Computed values

Ag1 Ga1 Se3 Zn1 (Cm, no. 8), neutral Ga_Ag, 36-atom simulation cell by DFT-LDA => calculated widest gap near the Fermi level 0.507 eV, calculated gap between filled and empty levels 0.507 eV
Ge1 La6 Te5 (C2/m, no. 12), Se_Te (site 3 of 3), substituted fraction x = 1/15 by r²SCAN => lattice constant a 7.912 Å, lattice constant b 13.68 Å, lattice constant c 7.889 Å, mean distance from the doped site to its 6 nearest neighbours 3.182 Å, change in volume per atom -0.938 %
Rh2NiAl4 (R-3m) by HSEsol => calculated band gap 0.0 eV
Al1 Ga1 P2 (R-3m, no. 166) by MACE-MPA-0 (machine-learned potential) => volume 21 Å³/atom
In1 Sb1 Sn1 (11-20) surface (P3m1, no. 156), 10.7-Å-thick slab by HISS+SOC (remark: doubtful: it includes the strain energy of another functional's geometry) => surface energy 0.4 J/m2
As1 Sc1 Te1 (Pnma, no. 62) by MS1 (remark: doubtful: the gap is so narrow that the bands may be inverted) => mean electron mass 0.16 m_e
Ga5BN6 (P-62m) by r2SCAN+rVV10 => shear modulus (Hill average) 52.71 GPa, Young's modulus (Hill average) 136.5 GPa, Poisson's ratio (Hill average) 0.295
strontium hexafluorogermanate (Fm-3m, no. 225) by r2SCAN-L (remark: doubtful: it includes the strain energy of another functional's geometry) => energy of formation -3.1 eV/atom
La2H5 (I41/amd), (110) surface, 3.9 Å film by HSE (remark: doubtful: it includes the strain energy of another functional's geometry) => surface energy 0.8 J/m2
Cd4ZnO5 (R3m), (11-20) surface, 3.5 Å film by HISS => calculated band gap 3.0 eV; vs measured: Cd0.8Zn0.2O (alloy, Fm-3m): optical gap = 2.52 eV (film, Optical gap)
Cu1 Ir1 S2 (11-20) surface (R-3m, no. 166), 10.7-Å-thick slab by OFR2 => ionization energy 5.1 eV
Ca2 Pd3 Zn1 (R-3m, no. 166), Zr_Ca, substituted fraction x = 1/8 by HISS => density of states within about 0.4 eV of the Fermi level 0.351 states/eV per atom
TiSn4S5Se5, neutral Se vacancy (site 1 of 5) in a sheet, 30-atom cell by HISS => ionization energy 6.2 eV
wurtzite-stannite copper zinc silicon selenide, Cd_Zn, substituted fraction x = 1/4 by HSE (remark: doubtful: it includes the strain energy of another functional's geometry) => substitution energy 0.2 eV
S4 Sc1 Y4 (101) surface (I4/m, no. 87), 9.1-Å-thick slab by r2SCAN+SOC => work function 2.9 eV
Cu1 Pd4 Sn1 (010) surface (C2/m, no. 12), 12.9-Å-thick slab by HSE (remark: doubtful) => density of states within about 0.2 eV of the Fermi level 0.287 states/eV per atom
F6 Nb1 Zn1 (11-20) surface (R-3, no. 148), 10.5-Å-thick slab by r²SCAN => surface energy 0.6 J/m2
Cu1 Mg1 P1 (11-20) surface (P6₃mc, no. 186), 7.9-Å-thick slab by r2SCAN+rVV10 => surface energy 1.1 J/m2
Ba1 P1 Ru1 Zn1 (100) surface (P4/nmm, no. 129), 7.9-Å-thick slab by optB88-vdW (remark: doubtful: it includes the strain energy of another functional's geometry) => surface energy 0.9 J/m2
Bi1 O3 Y1 (0001) surface (R-3, no. 148), 9.8-Å-thick slab by SevenNet-l3i5 (machine-learned potential) => surface energy 0.8 J/m2
Cu1 In4 (C2/m, no. 12), neutral Nᵢ, 30-atom simulation cell by HSE12s => density of states within about 0.4 eV of the Fermi level 0.337 states/eV per atom
Au1 Pt3 Zn4 (110) surface (P4/mmm, no. 123), 4.0-Å-thick slab by r²SCAN => mean distance to the nearest neighbour 2.622 Å, distance between the film's outermost nuclei 2.501 Å, shortest distance between two atoms 2.595 Å
Co5 Ga4 Mg1 (101) surface (P4/mmm, no. 123), 11.2-Å-thick slab by GGA-PBEsol => calculated band gap 0.0 eV
Cs1 Gd1 Te4 (P4/nbm, no. 125) by r²SCAN => volume 38 Å³/atom
2H-tungsten(IV) sulfide, Ir_W, substituted fraction x = 1/8 by GFN1-xTB (tight binding) (remark: doubtful: it relaxed to a cell whose proportions differ from the given one's by over 8%) => calculated widest gap near the Fermi level 0.229 eV, calculated gap between filled and empty levels 0.000 eV; vs measured: undoped WS2 (2H, P63/mmc): band gap = 1.35 eV (single crystal, 300 K, indirect, optical absorption)
Cd3 Mg2 S4 Se1 (Imm2, no. 44), P_S (site 2 of 4), substituted fraction x = 1/20 by HSE => substitution energy 2.8 eV
Al2 Co2 Ir1 Mn2 Rh1 (P-4m2, no. 115), Ru_Ir, substituted fraction x = 1/4 by GGA-PBEsol => substitution energy 0.6 eV
tungsten hemicarbide (P-31m, no. 162), Cr_W, substituted fraction x = 1/18 by r²SCAN => lattice constant a 5.205 Å, lattice constant c 4.730 Å, mean distance from the doped site to its 3 nearest neighbours 2.014 Å, change in volume per atom -1.052 %
Zn2Ge3O8 (C2/m) by MACE-MPA-0 (machine-learned potential) => lowest optical phonon at the zone centre (negative if imaginary) 120.6 cm⁻¹
zirconium(IV) fluoride (I4₁/amd, no. 141), Ti_Zr, substituted fraction x = 1/8 by DD-r2SCANH => calculated widest gap near the Fermi level 8.847 eV, calculated gap between filled and empty levels 8.847 eV
Ba5 In1 Pt2 (Fmmm, no. 69), neutral V_Ba (14-fold site), 32-atom simulation cell by r²SCAN => density of states within about 0.4 eV of the Fermi level 0.681 states/eV per atom
Hg1 O2 Zn1 (10-10) surface (R-3m, no. 166), 5.5-Å-thick slab by HSE03 => calculated band gap 0.9 eV